Simulation summary

1. ordered In0.5Al0.5Sb in C2, no. 5: PET-OMat-S+D3(BJ) (machine-learned potential) atomic volume 31.9 Å³ per atom
2. Pt3Ga7 in Im-3m, no. 229, neutral vacancy on the gallium sublattice (7-fold site), 40-atom simulation cell, Pt-rich chemical potentials: PET-OMAD-S (machine-learned potential) formation energy E_f 0.80 eV
3. ZnSb2O4 in P42/mbc, Cd substituting for Zn, 1 in 4: DFT (PBE) ΔE_sub 0.77 eV
4. lead(II) telluride, thin film exposing the (001) face, around 10 angstroms thick, outermost lead swapped out for tin: DFT (PBEsol) average distance from each atom to its closest neighbor 3.086 Å, geometric thickness (center to center of the outermost atoms) 6.321 Å, shortest interatomic distance between a substituted site and the remainder of the film 3.011 Å
5. Cu3Al2 in C2/m, no. 12, (100) surface, thickness t = 10.6 Å: DFT (PBEsol) density of electronic states g(E) within roughly 0.2 eV on either side of the Fermi level 0.298 states/eV per atom
6. ordered CdS0.5Se0.5 in P3m1, no. 156, (11-20) surface, thickness t = 6.4 Å: HSEsol CBM depth below vacuum 3.89 eV
7. zinc-blende CuCl in F-43m, (110) surface, 3.8 Å film: PET-MAD-S 1.6 (machine-learned potential) surface formation energy 0.13 J m-2
8. In2Sc2GaAlN6 in Cm, no. 8: DFT (PBE) formation enthalpy -0.79 eV atom⁻¹
9. Zr2GaSb in Amm2, no. 38: DFT (PBEsol) density of electronic states g(E) within roughly 0.2 eV on either side of the Fermi level 0.336 states/eV per atom, mean carrier speed at the Fermi energy 3.953 10⁵ m/s
10. InAlPAs in P3m1, (11-20) surface, 10.3 Å film: DFT (PBE) CBM depth below vacuum 4.00 eV
11. Ti2TaW3 in P3m1, no. 156: DFT (PBEsol) density of electronic states g(E) within roughly 0.2 eV on either side of the Fermi level 1.067 states/eV per atom, Hill shear modulus 79.74 GPa, VRH Young's modulus 213.9 GPa, second-order elastic constant C11 328.4 GPa, second-order elastic constant C12 186.1 GPa, second-order elastic constant C13 166.7 GPa
12. B2 ScCu in Pm-3m: DFT (PBE) bulk elastic modulus 89 GPa
13. ordered Ge0.5Sn0.5O2 in Cmmm, no. 65: HSE06@PBE calculated lowest direct bandgap 2.432 eV
14. GeSc2Se2Te2 in Imm2, no. 44: DFT (PBE) formation enthalpy -0.97 eV atom⁻¹
15. InGa3As4 in P3m1: DFT (PBE) calculated bandgap 0.00 eV; vs experiment: In0.25Ga0.75As (alloy, F-43m): band gap 1.18 eV (film, strained on GaAs, optical measurement)
16. Si5CGe4 in R3m: PET-OMAD-S (machine-learned potential) second-order elastic constant C44 44.37 GPa, Poisson's ratio ν_H in the Hill approximation 0.266, H_V (empirical estimate) 7.347 GPa, polycrystalline longitudinal elastic wave velocity v_l 6.263 km s⁻¹, polycrystalline transverse sound velocity 3.537 km s⁻¹, Debye temperature from elastic constants 439.6 K
17. Ba2SnS4 in P21/c, no. 14, substitutional selenium impurity at the sulfur site (site 1 of 4), 1 in every 16 substituted: HSE06@PBE calculated largest E_g near the Fermi energy 2.796 eV, calculated energy gap between occupied and unoccupied states 2.796 eV
18. θ-aluminium oxide in C2/m, no. 12, substitutional nitrogen impurity at the oxygen site (site 2 of 3), 8.33% N doping: PBE+D4 total spin moment m_s of the cell 1 Bohr magnetons, largest on-site spin moment 0.881 Bohr magnetons
19. MgZnO2 in R3m, (11-20) surface, 8.1 Å film: HSE06 hybrid DFT calculated lowest direct bandgap 3.659 eV; vs experiment: MgZnO2 (alloy, P63mc): band gap 4.5 eV (film)
20. corundum-type In2O3 in R-3c, (0001) surface, 9.7 Å film: DFT (PBEsol) ionisation energy 6.60 eV; vs experiment: In2O3 (Ia-3): ionisation energy 8.15 eV
21. Ge2N2O in Cmc21, no. 36, substitutional hydrogen impurity at the oxygen site, 25% H doping: DFT (PBE) lattice parameter a 9.656 Å, b 5.867 Å, c-axis lattice parameter 5.197 Å, mean dopant–neighbour distance over the 2 closest atoms 1.776 Å, atomic volume change ΔΩ/Ω_0 2.466 %
22. ordered W0.5Mo0.5 in Cmme, no. 67, (110) surface, thickness t = 9.0 Å: DFT (PBEsol) density of electronic states g(E) within roughly 0.2 eV on either side of the Fermi level 0.820 states/eV per atom
23. SnGe4STe4 in Cm, (010) surface, 4.2 Å film: WC CBM depth below vacuum 3.91 eV
24. HT-clinoenstatite magnesium metasilicate, (001) surface, thickness t = 4.9 Å: rigid-ion Morse (force field) surface formation energy 1.49 J m-2